Simulation summary

Mn2SeSO8 (space group Amm2), spins ferromagnetic by DFT-PBEsol => net magnetic moment 0.83 μB per atom
KLuHf2O6 (space group Pmm2) by DFT-PBEsol => lattice constant a 4.003 Å, lattice constant b 8.141 Å, lattice constant c 4.150 Å, density 8.190 g/cm³, mean distance to the nearest neighbour 2.108 Å
rhombohedral BaTiO3, -1% uniaxial strain along [0001] by vdW-DF-cx => volume 12.8 Å³ per atom [experiment: unstrained BaTiO3 (R3m): volume = 12.83 Å³/atom (diffraction)]
CaMgB8 (space group Pmn21), -0.5% biaxial strain in the (001) plane by PET-OMat-S (machine-learned potential) => energy relative to the unstrained cell 0.482 meV/atom, mean in-plane stress, positive in tension -1.679 GPa